First-principles data

* monoclinic Gd2V2O7 [C2]: HSE06 high-frequency dielectric constant 4.34, refractive index (RI) 2.08, Δn 0.238, below-gap reflectance 0.124, α_e 20.6 Å³ per formula unit
* trigonal YSiBO5 [P3_1]: r²SCAN high-frequency dielectric constant 3.20, phonon contribution to the static permittivity 8.13, refractive index (RI) 1.79, Δn 0.018, below-gap reflectance 0.080, α_e 8.46 Å³ per formula unit
* triclinic V2P4S13 [P-1]: r2SCAN+rVV10 and HSE06 high-frequency dielectric constant 4.94, phonon contribution to the static permittivity 1.89, refractive index (RI) 2.22, Δn 0.457, below-gap reflectance 0.144, α_e 60.0 Å³ per formula unit
* Sr2BiInO6 [P21/c]: r²SCAN high-frequency dielectric constant 4.80, phonon contribution to the static permittivity 12.3, refractive index (RI) 2.19, Δn 0.011, below-gap reflectance 0.139, α_e 19.0 Å³ per formula unit
* MoO3 [Pc]: r2SCAN and r2SCAN+rVV10 high-frequency dielectric constant 5.48, phonon contribution to the static permittivity 15.8, refractive index (RI) 2.34, Δn 0.246, below-gap reflectance 0.161, α_e 7.41 Å³ per formula unit [experimental value: MoO3 (Pnma): electronic permittivity 5.31, refractive index 2.3]
* hexagonal La4NS3Cl3 [P6_3mc]: r²SCAN high-frequency dielectric constant 5.17, phonon contribution to the static permittivity 11.1, refractive index (RI) 2.27, Δn 0.074, below-gap reflectance 0.152, α_e 37.8 Å³ per formula unit
* Pb4ZrTi3O12 [I4mm]: HSE06 high-frequency dielectric constant 5.52, refractive index (RI) 2.35, Δn 0.043, below-gap reflectance 0.162, α_e 38.5 Å³ per formula unit
* ScAsS3 [Pnma]: r2SCAN and r2SCAN+rVV10 high-frequency dielectric constant 7.58, phonon contribution to the static permittivity 8.49, refractive index (RI) 2.75, Δn 0.441, below-gap reflectance 0.218, α_e 18.2 Å³ per formula unit
* orthorhombic BaGa2Se2S2 [Cccm]: r2SCAN and r2SCAN+rVV10 high-frequency dielectric constant 5.06, phonon contribution to the static permittivity 3.69, refractive index (RI) 2.25, Δn 0.288, below-gap reflectance 0.148, α_e 26.0 Å³ per formula unit
* MgCdO2 [I-42d]: HSE06 high-frequency dielectric constant 3.53, refractive index (RI) 1.88, Δn 0.003, below-gap reflectance 0.093, α_e 6.04 Å³ per formula unit
* rhombohedral Tl6TeO6 [R-3]: HSE06 high-frequency dielectric constant 6.43, refractive index (RI) 2.54, Δn 0.050, below-gap reflectance 0.189, α_e 39.0 Å³ per formula unit
* orthorhombic Dy3GaO6 [Cmc2_1]: r²SCAN high-frequency dielectric constant 3.88, phonon contribution to the static permittivity 9.45, refractive index (RI) 1.97, Δn 0.038, below-gap reflectance 0.107, α_e 15.4 Å³ per formula unit
* K5La4Si4O16F [I-4]: r²SCAN high-frequency dielectric constant 3.11, phonon contribution to the static permittivity 9.06, refractive index (RI) 1.76, Δn 0.003, below-gap reflectance 0.076, α_e 42.7 Å³ per formula unit
* monoclinic (H3O)Al(H5O2)F5·2H2O [Pc]: HSE06 high-frequency dielectric constant 1.98, refractive index (RI) 1.41, Δn 0.042, below-gap reflectance 0.029, α_e 10.7 Å³ per formula unit
* type-II clathrate elemental silicon: HSE06 high-frequency dielectric constant 8.80, refractive index (RI) 2.97, Δn 0.000, below-gap reflectance 0.246, α_e 4.01 Å³ per formula unit [experimental value: Si (diamond, Fd-3m): refractive index 3.476 (at 1543 nm, reflectance from nonlinear interferometer visibility); Si (phase not stated): electronic permittivity 12 (optical dielectric constant)]
* monoclinic CsHg5Cl11 [C2/m]: HSE06 high-frequency dielectric constant 3.33, refractive index (RI) 1.82, Δn 0.169, below-gap reflectance 0.085, α_e 49.1 Å³ per formula unit
* LiNbO3-type ZnTiO3 [R3c]: HSE06 high-frequency dielectric constant 4.98, refractive index (RI) 2.23, Δn 0.127, below-gap reflectance 0.145, α_e 6.98 Å³ per formula unit
* cubic perovskite cesium lead trifluoride: r²SCAN (remark: has imaginary modes) high-frequency dielectric constant 2.84, refractive index (RI) 1.69, Δn 0.000, below-gap reflectance 0.065, α_e 10.2 Å³ per formula unit, highest LO frequency of the IR-active modes 350 cm^-1 [experimental value: refractive index 1.599 (powder, at 589 nm, grain immersion)]
* Au2Ga2SeS3 [C2]: HSE06 high-frequency dielectric constant 6.92, refractive index (RI) 2.63, Δn 0.437, below-gap reflectance 0.202, α_e 28.4 Å³ per formula unit
* orthorhombic potassium tetrahydrogallate (KGaH4) [Pnma]: r²SCAN high-frequency dielectric constant 2.71, phonon contribution to the static permittivity 4.01, refractive index (RI) 1.65, Δn 0.009, below-gap reflectance 0.060, α_e 7.70 Å³ per formula unit
* Ca2CoWO6 [R3]: HSE06 high-frequency dielectric constant 4.38, refractive index (RI) 2.09, Δn 0.028, below-gap reflectance 0.125, α_e 15.0 Å³ per formula unit
* tetragonal magnesium dicarbide (MgC2) [P4_2/mnm]: r²SCAN (remark: has imaginary modes) high-frequency dielectric constant 3.91, refractive index (RI) 1.98, Δn 0.157, below-gap reflectance 0.108, α_e 4.49 Å³ per formula unit, highest LO frequency of the IR-active modes 573 cm^-1
* orthorhombic C4H6CuO5 [Pmn2_1]: r2SCAN+rVV10 and HSE06 high-frequency dielectric constant 2.68, phonon contribution to the static permittivity 1.22, refractive index (RI) 1.64, Δn 0.089, below-gap reflectance 0.058, α_e 11.9 Å³ per formula unit
* MgVSiO5 [P1]: HSE06 high-frequency dielectric constant 3.76, refractive index (RI) 1.94, Δn 0.142, below-gap reflectance 0.102, α_e 9.42 Å³ per formula unit
* monoclinic NaCrF4 [P2_1/c]: HSE06 high-frequency dielectric constant 2.17, refractive index (RI) 1.47, Δn 0.018, below-gap reflectance 0.037, α_e 4.98 Å³ per formula unit
* tetragonal CaPdF4 [I4/mcm]: r²SCAN high-frequency dielectric constant 2.76, phonon contribution to the static permittivity 3.42, refractive index (RI) 1.66, Δn 0.077, below-gap reflectance 0.062, α_e 7.11 Å³ per formula unit
* Li5GaS4 [P21/m]: r²SCAN high-frequency dielectric constant 4.22, phonon contribution to the static permittivity 8.26, refractive index (RI) 2.05, Δn 0.045, below-gap reflectance 0.119, α_e 20.7 Å³ per formula unit
* AgAlP2S6 [C2]: r2SCAN and r2SCAN+rVV10 high-frequency dielectric constant 6.07, phonon contribution to the static permittivity 3.83, refractive index (RI) 2.46, Δn 0.583, below-gap reflectance 0.179, α_e 30.5 Å³ per formula unit
* tetragonal Mg2SnGeP4 [I-4]: r²SCAN high-frequency dielectric constant 8.27, phonon contribution to the static permittivity 2.42, refractive index (RI) 2.88, Δn 0.108, below-gap reflectance 0.234, α_e 31.8 Å³ per formula unit
* rhombohedral Sr3InRhO6 [R-3c]: HSE06 high-frequency dielectric constant 4.19, refractive index (RI) 2.05, Δn 0.205, below-gap reflectance 0.118, α_e 18.8 Å³ per formula unit
* trigonal Ba3CaSn2O6 [P-3m1]: HSE06 high-frequency dielectric constant 4.33, refractive index (RI) 2.08, Δn 0.052, below-gap reflectance 0.123, α_e 28.8 Å³ per formula unit
* tetragonal Cs2HgO2 [I4/mmm]: r2SCAN and r2SCAN+rVV10 high-frequency dielectric constant 3.18, phonon contribution to the static permittivity 4.14, refractive index (RI) 1.78, Δn 0.231, below-gap reflectance 0.079, α_e 13.8 Å³ per formula unit